Computed values

Compound & Space group & Case & Functional & Remark & Result & experiment \\
\hline
SnVS$_4$ & - & nanosheet, strained -0.75% along both in-plane axes & PBEsol & - & electronic DOS in a window of about ±0.2 eV centered on the Fermi energy 0.437 states/eV per atom; spin polarization around the Fermi energy 45.64 %; max. atomic spin moment m$_s$ 0.670 Bohr magnetons; strain energy E$_s$ 1.413 meV/atom; avg. in-plane σ$_{2D}$ (tension > 0) -0.688 N/m & - \\
YLaO$_3$ & P3m1 & - & PBE & doubtful & hole conductivity effective mass (directional harmonic mean) 1.105 m_e & - \\
Bi$_2$Te$_2$S & R$\bar{3}$m & ε$_{biax}$ = +1.6% in the (0001) plane & revPBE+D3(BJ) & - & calculated band gap 0.00 eV & unstrained Bi2Te2S (R-3m): band gap 0.22 eV (polycrystal, from the Seebeck coefficient against temperature) \\
SnRb$_2$Cl$_6$ & Fm$\bar{3}$m & pressurized to 1 GPa & PBEsol & - & lowest zone-center optical phonon frequency (negative if imaginary) 30.81 cm-1 & - \\
Si$_3$C$_2$Ge & I$\bar{4}$m2 & -4.5% biaxial (001) strain at constant perpendicular cell length & vdW-DF-cx & - & electronic DOS in a window of about ±0.2 eV centered on the Fermi energy 0.207 states/eV per atom & - \\
cubic pyrochlore Nb$_2$Ca$_2$O$_7$ & - & ε$_{biax}$ = +0.5% in the (110) plane & PBEsol & - & cell volume per atom 12.9 Å3/atom & unstrained Nb2Ca2O7 (Fd-3m): volume 12.56 Å³/atom (diffraction) \\
Tl2PdFeF7 & Imma & - & r2SCAN & - & max. atomic spin moment m$_s$ 4.230 Bohr magnetons & - \\
α-B & R$\bar{3}$m & uniaxially strained by -3% along [1$\bar{1}$00] & PBE0@PBE & - & calculated direct gap E$_g$,dir 2.792 eV & B (amorphous): smallest direct gap 1.38 eV (film, from spectral dependence of imaginary permittivity, optical constants) \\
Al$_4$P$_3$As & Cm & uniaxially strained by -1.2% along [010] & r2SCAN & - & maximum first-shell As–neighbour separation r$_{max}$ 2.445 Å; average transverse strain 0.293 % & - \\
Zr3Ge3N8 & R3 & +1% biaxial strain in the (0001) plane & r2SCAN & - & unit cell dimension a 9.598 Å; cell parameter along the c axis 6.844 Å; ρ 5.507 g/cc; mean NN distance 1.893 Å; min. Zr–1NN distance 2.009 Å; maximum first-shell Zr–neighbour separation r$_{max}$ 2.195 Å & - \\
Ti$_2$ZrBa$_3$O$_9$ & P4/mmm & - & PBEsol & - & ΔH$_f$ -3.30 eV/atom & - \\
SnTa & P6$_3$mc & - & PBEsol & - & ρ 10.53 g/cc; mean NN distance 2.815 Å; unit cell dimension a 4.264 Å; cell parameter along the c axis 12.00 Å; ⟨d$_{NN}$⟩ (Ta site, 4-fold coordination) 2.804 Å & - \\
Mo$_3$TiN$_4$ & P$\bar{6}$m2 & - & PBE & doubtful: it includes the strain energy of another functional's geometry & ΔH$_f$ -0.74 eV/atom & - \\
IF$_3$ & Cmc2$_1$ & sheared by +3% between the [001] and [010] axes & revTPSS & - & hole conductivity effective mass (directional harmonic mean) 1.463 m_e & - \\
Sn$_2$Co$_3$Mn$_3$ & P4mm & uniaxially strained by +0.75% along [100] & SevenNet-l3i5 (machine-learned potential) & not the ground state & cell volume per atom 13.7 Å3/atom & - \\
CuPt-ordered InGaSb2 & R3m & -1% uniaxial strain along [0001] & PBE+D3(BJ) & - & strain energy E$_s$ 0.789 meV/atom; σ$_{uniaxial}$ (tensile > 0) -0.775 GPa & - \\
Sn$_2$SSe & R$\bar{3}$m & lattice fixed to that of Pb$_2$SSe & PBEsol & - & mean NN distance 2.991 Å; ⟨d$_{NN}$⟩ (Sn site, 6-fold coordination) 3.001 Å & - \\
Pd$_3$Co$_2$Si$_{10}$ & I4/mmm & - & revTPSS & - & calculated band gap 0.00 eV & - \\
WSe$_3$ & P4/ncc & - & r2SCAN+D3(BJ) & - & calculated direct gap E$_g$,dir 0.598 eV & - \\
PbSb2Te4 & I-4m2 & - & r2SCAN+SOC & doubtful: it includes the strain energy of another functional's geometry & ΔH$_f$ -0.09 eV/atom & - \\
Ti$_2$O$_3$ & R$\bar{3}$m & pressurized to 1.5 GPa & GFN1-xTB (tight binding) & doubtful: it relaxed to a cell whose proportions differ from the given one's by over 8% & cell volume per atom 19.8 Å3/atom & Ti2O3 (R-3c) at ambient pressure: volume 10.53 Å³/atom (diffraction) \\
ZrNi4As2 & P42/mnm & -1% biaxial strain in the (001) plane & PBEsol & - & cell volume per atom 12.9 Å3/atom & - \\
β-Si$_3$N$_4$ & P6$_3$/m & uniaxially strained by -1% along [0001] & GFN1-xTB (tight binding) & - & cell volume per atom 11.3 Å3/atom & unstrained Si3N4 (P63/m): volume 10.42 Å³/atom (diffraction) \\
Co4GaGe3 & Pmc21 & at 1.5 GPa & PET-OMat-S (machine-learned potential) & - & cell volume per atom 13.2 Å3/atom & - \\